HSE run on orthorhombic C6H4N4S (space group Pbcn, #60) finished: theoretical bandgap = 3.04 eV
HSE run on trigonal TbDyAg2O4 (space group P-3m1, #164) (remark: 4f levels left out) finished: theoretical bandgap = 3.78 eV
HSE run on Ba2La3Cr3Ti2O15 (space group Cmmm) finished: theoretical bandgap = 2.89 eV
r2SCAN+rVV10 run on trigonal Eu3O(OH)4 (space group P-3m1, #164) finished: theoretical bandgap = 0.00 eV
HSE run on Ga5O7(OH) (space group P63mc) finished: theoretical bandgap = 4.36 eV
HSE run on orthorhombic GaPoBr (space group Pnnm, #58) finished: theoretical bandgap = 2.05 eV
r²SCAN run on tetragonal Cu2CoSnS4 (space group I-42m, #121) finished: theoretical bandgap = 0.69 eV
r2SCAN+U+rVV10 run on Rb4Mn3SnCl12 (space group Im-3m) finished: theoretical bandgap = 3.12 eV
HSE run on trigonal PbHoInBr6 (space group P-31c, #163) (remark: 4f levels left out) finished: theoretical bandgap = 3.78 eV
HSE run on trigonal Rb3N2F9 (space group P321, #150) finished: theoretical bandgap = 6.02 eV
r2SCAN+rVV10 run on monoclinic Cs2HgTl2Te2 (space group C2/m, #12) finished: theoretical bandgap = 0.70 eV
HSE run on triclinic Ba4La3F17 (space group P1, #1) finished: theoretical bandgap = 8.28 eV
HSE run on monoclinic Na4CuO3 (space group Cc, #9) finished: theoretical bandgap = 2.80 eV
HSE run on RbCu2VS4 (space group Ama2) finished: theoretical bandgap = 2.15 eV [expt.: band gap 1.45 eV (optical measurement)]
r²SCAN run on ThCo2As2 (space group P4/nmm) finished: theoretical bandgap = 0.00 eV
r2SCAN+rVV10 run on FrRbAt2 (space group R-3m) finished: theoretical bandgap = 3.39 eV
r²SCAN run on rhombohedral Zr6ON (space group R-3, #148) finished: theoretical bandgap = 0.00 eV
r²SCAN run on tetragonal Ca2Zn3Ga4Ge (space group P-4m2, #115) finished: theoretical bandgap = 0.00 eV
r²SCAN run on orthorhombic Cu3Se2S (space group Cmcm, #63) finished: theoretical bandgap = 0.00 eV
HSE run on tetragonal Rb2CuCdF6 (space group P4/mmm, #123) finished: theoretical bandgap = 3.75 eV
HSE run on tetragonal CaAu2Br8 (space group I422, #97) finished: theoretical bandgap = 1.44 eV
HSE run on monoclinic Mg5Ti13O30 (space group Cm, #8) finished: theoretical bandgap = 0.91 eV
GW (G0W0@r2SCAN) run on orthorhombic MgAlBO4 (space group Pnma, #62) finished: theoretical bandgap = 9.94 eV
r2SCAN+rVV10 run on monoclinic TlBeCl3 (space group C2/m, #12) finished: theoretical bandgap = 4.35 eV
HSE run on monoclinic NaLiTlF5 (space group C2/c, #15) finished: theoretical bandgap = 5.15 eV
HSE run on triclinic C20H36N4O10 (space group P-1, #2) finished: theoretical bandgap = 6.03 eV
HSE run on monoclinic Mn2Ti3O8 (space group C2/m, #12) finished: theoretical bandgap = 2.95 eV
HSE run on orthorhombic Ti3Ni4P4 (space group Immm, #71) finished: theoretical bandgap = 0.00 eV
HSE run on Rb2CaZnF6 (space group Fm-3m) finished: theoretical bandgap = 8.00 eV
HSE run on tetragonal BaSr2CaSb2O (space group I4mm, #107) finished: theoretical bandgap = 1.48 eV
HSE run on orthorhombic HfTi2C3 (space group Immm, #71) finished: theoretical bandgap = 0.00 eV
HSE run on monoclinic W2N3 (space group Cm, #8) finished: theoretical bandgap = 0.00 eV